Simulation summary

tetragonal TiNbCN (space group P4/mmm) by MS2 -> ΔE_f -1.07 eV/atom
GaAl2PAs2 (space group Cm) by PBE+D3 -> ΔE_f -0.50 eV/atom
InGaSb2 (space group P3m1) by r2SCAN (remark: doubtful: it includes the strain energy of another functional's geometry) -> ΔE_f -0.21 eV/atom
HoNiAl4 (space group Cmcm) by PBE -> ΔE_f -0.55 eV/atom
hexagonal NbMoN2 (space group P-6) by PBE (remark: doubtful: it includes the strain energy of another functional's geometry) -> ΔE_f -0.68 eV/atom
rhombohedral TaNb2VC3 (space group R3m) by PBEsol (remark: doubtful: it includes the strain energy of another functional's geometry) -> ΔE_f -0.60 eV/atom
Mg2SSe (space group Cm) by LDA -> ΔE_f -1.30 eV/atom
proustite Ag3AsS3 by vdW-DF-cx -> ΔE_f -0.16 eV/atom; vs measured: formation enthalpy -111 kJ/mol (by high-temperature calorimetry)
Ni4InBi (space group F-43m) by PET-OMat-S (machine-learned potential) -> ΔE_f 0.10 eV/atom
orthorhombic DyY2MnC7 (space group Cmcm) by PBE -> ΔE_f 0.03 eV/atom
alpha-Si3N4 by PW91 (remark: doubtful: it includes the strain energy of another functional's geometry) -> ΔE_f -1.13 eV/atom; vs measured: formation enthalpy -828.9 kJ/mol (α)
monoclinic ordered AlP0.25As0.5Sb0.25 (space group Cm) by PBE -> ΔE_f -0.42 eV/atom
monoclinic CoAuNi2Ge4 (space group Pm) by r2SCAN (remark: doubtful: it includes the strain energy of another functional's geometry) -> ΔE_f -0.10 eV/atom
monoclinic SnPbSi (space group Cm) by PET-MAD-S 1.6 (machine-learned potential) -> ΔE_f 0.28 eV/atom
tetragonal MoIrGe (space group P4/nmm) by PBEsol -> ΔE_f -0.07 eV/atom
orthorhombic PtPb3S4 (space group Cmmm) by SevenNet-0 (machine-learned potential) -> ΔE_f -0.35 eV/atom
orthorhombic ordered CaZrSe1.5Te1.5 (space group Amm2) by PET-OMat-S (machine-learned potential) -> ΔE_f -1.16 eV/atom
tetragonal Hf2Nb3N5 (space group I4/mmm) by PBEsol -> ΔE_f -1.54 eV/atom
orthorhombic B4N3P (space group Pmm2) by LDA (remark: doubtful: it includes the strain energy of another functional's geometry) -> ΔE_f -0.72 eV/atom
orthorhombic ordered Zr0.5Hf0.5Si2 (space group F222) by PBE -> ΔE_f -0.54 eV/atom
CaAgCoAs2 (space group I-4m2) by SevenNet-l3i5 (machine-learned potential) -> ΔE_f -0.33 eV/atom
trigonal InGaBiCl (space group P3m1) by r2SCAN (remark: doubtful: it includes the strain energy of another functional's geometry) -> ΔE_f -0.26 eV/atom
tetragonal BiCo6InN2 (space group P4/mmm) by PET-OMat-S (machine-learned potential) -> ΔE_f 0.08 eV/atom
CaHF (space group F-43m) by PBE -> ΔE_f -2.24 eV/atom
rhombohedral MgZn5O6 (space group R3) by BLYP -> ΔE_f -1.87 eV/atom
rhombohedral HfSiCN (space group R3m) by LDA (remark: doubtful: it includes the strain energy of another functional's geometry) -> ΔE_f -0.67 eV/atom
rhombohedral ordered In0.8Ga0.2P0.4Sb0.6 (space group R3m) by revTPSS (remark: doubtful: it includes the strain energy of another functional's geometry) -> ΔE_f -0.05 eV/atom
rhombohedral PtNi3Al4 (space group R3) by PBEsol -> ΔE_f -0.74 eV/atom
jervisite (NaScSi2O6) by LDA (remark: doubtful: it includes the strain energy of another functional's geometry) -> ΔE_f -3.27 eV/atom
orthorhombic TiTaSiGe (space group Pmm2) by r2SCAN+rVV10 (remark: doubtful: it includes the strain energy of another functional's geometry) -> ΔE_f -0.35 eV/atom
Pd3Au2CuSn6 (space group P-3m1) by PET-OMat-S (machine-learned potential) -> ΔE_f -0.33 eV/atom
monoclinic ordered CoNiGe0.5Si1.5 (space group Pm) by PBE (remark: doubtful: it includes the strain energy of another functional's geometry) -> ΔE_f -0.44 eV/atom